DFT results

Sn2SbS2Br3 in Cmc21
functional: TASK
reciprocal of the direction-averaged inverse hole effective mass: 1.546 m0

wurtzite ZnS in P63mc
functional: SCAN
reciprocal of the direction-averaged inverse hole effective mass: 0.491 m0
lab value: hole mass = 1.4 m_e (along c, top)